Calculations on MgCr5S8 (No. 119) (at 600 K) with DFT-r2SCAN yield a phonon thermal conductivity of 5.6 W m-1 K-1, a monoisotopic lattice thermal conductivity of 5.6 W m-1 K-1, a lattice thermal conductivity at a crystallite size of 100 nm of 3.6 W m-1 K-1, a lattice thermal diffusivity of 2.6 mm²/s, a constant-volume heat capacity of 2.17 MJ/(m³ K) and a Cv-weighted anharmonic phonon linewidth as % of frequency of 1.5. Calculations on ScAsO3 (No. 160) (at 300 K) with DFT-r2SCAN yield a phononic part of the thermal conductivity for heat flow along the crystallographic a axis of 14 W m-1 K-1, a LTC along the b-axis of 14 W m-1 K-1 and a lattice thermal conductivity along [001] of 9.7 W m-1 K-1. With DFT-r2SCAN, we obtain for In2Ge2O7 (No. 227) (at 300 K) a phonon thermal conductivity of 2.6 W m-1 K-1, a monoisotopic lattice thermal conductivity of 2.7 W m-1 K-1, a lattice thermal conductivity at a crystallite size of 100 nm of 2.3 W m-1 K-1, a lattice thermal diffusivity of 0.91 mm²/s, a constant-volume heat capacity of 2.92 MJ/(m³ K) and a Cv-weighted anharmonic phonon linewidth as % of frequency of 5.5. With r2SCAN+U, we obtain for LiMnVF6 (P321) (at 300 K) a phononic part of the thermal conductivity for heat flow along the crystallographic a axis of 3.0 W m-1 K-1, a LTC along the b-axis of 3.0 W m-1 K-1 and a lattice thermal conductivity along [001] of 3.8 W m-1 K-1. Calculations on Li6Gd(BO3)3 (P21/c) (at 300 K) with DFT-r2SCAN yield a phonon thermal conductivity of 1.9 W m-1 K-1, a monoisotopic lattice thermal conductivity of 1.9 W m-1 K-1, a lattice thermal conductivity at a crystallite size of 100 nm of 1.6 W m-1 K-1, a lattice thermal diffusivity of 0.70 mm²/s, a constant-volume heat capacity of 2.71 MJ/(m³ K) and a Cv-weighted anharmonic phonon linewidth as % of frequency of 5.7. With r2SCAN+U, we obtain for BaMnF5 (No. 19) (at 300 K) a phononic part of the thermal conductivity for heat flow along the crystallographic a axis of 0.92 W m-1 K-1, a LTC along the b-axis of 1.0 W m-1 K-1 and a lattice thermal conductivity along [001] of 1.1 W m-1 K-1. With DFT-r2SCAN, we obtain for Y2GeO4(CO3) (No. 2) (at 300 K) a phonon thermal conductivity of 3.5 W m-1 K-1, a monoisotopic lattice thermal conductivity of 3.6 W m-1 K-1, a lattice thermal conductivity at a crystallite size of 100 nm of 2.7 W m-1 K-1, a lattice thermal diffusivity of 1.5 mm²/s, a constant-volume heat capacity of 2.40 MJ/(m³ K) and a Cv-weighted anharmonic phonon linewidth as % of frequency of 2.0. With r2SCAN+rVV10, we obtain for C6H6NO8PrS (No. 2) (at 300 K) a phononic part of the thermal conductivity for heat flow along the crystallographic a axis of 2.1 W m-1 K-1, a LTC along the b-axis of 1.9 W m-1 K-1 and a lattice thermal conductivity along [001] of 1.8 W m-1 K-1. Calculations on Ag2BeGeO4 (I-4) (at 300 K) with DFT-r2SCAN yield a phonon thermal conductivity of 1.7 W m-1 K-1, a monoisotopic lattice thermal conductivity of 1.7 W m-1 K-1, a lattice thermal conductivity at a crystallite size of 100 nm of 1.5 W m-1 K-1, a lattice thermal diffusivity of 0.66 mm²/s, a constant-volume heat capacity of 2.64 MJ/(m³ K) and a Cv-weighted anharmonic phonon linewidth as % of frequency of 4.2. Calculations on half-Heusler ZrCoBi (at 300 K) with DFT-r2SCAN yield a phonon thermal conductivity of 17 W m-1 K-1, a monoisotopic lattice thermal conductivity of 17 W m-1 K-1, a lattice thermal conductivity at a crystallite size of 100 nm of 10 W m-1 K-1, a lattice thermal diffusivity of 8.6 mm²/s, a constant-volume heat capacity of 1.99 MJ/(m³ K) and a Cv-weighted anharmonic phonon linewidth as % of frequency of 0.50. As measured, it has a thermal conductivity of 9 W/(m K) (polycrystal, 295 K, less the electrons' part). Calculations on EuTaO4 (P2/c) (at 300 K) with DFT-r2SCAN yield a phononic part of the thermal conductivity for heat flow along the crystallographic a axis of 7.9 W m-1 K-1, a LTC along the b-axis of 5.7 W m-1 K-1 and a lattice thermal conductivity along [001] of 8.5 W m-1 K-1. Calculations on YbAgO2 (No. 166) (at 600 K) with DFT-r2SCAN yield a phonon thermal conductivity of 5.5 W m-1 K-1, a monoisotopic lattice thermal conductivity of 5.5 W m-1 K-1, a lattice thermal conductivity at a crystallite size of 100 nm of 4.2 W m-1 K-1, a lattice thermal diffusivity of 2.2 mm²/s, a constant-volume heat capacity of 2.50 MJ/(m³ K) and a Cv-weighted anharmonic phonon linewidth as % of frequency of 5.6.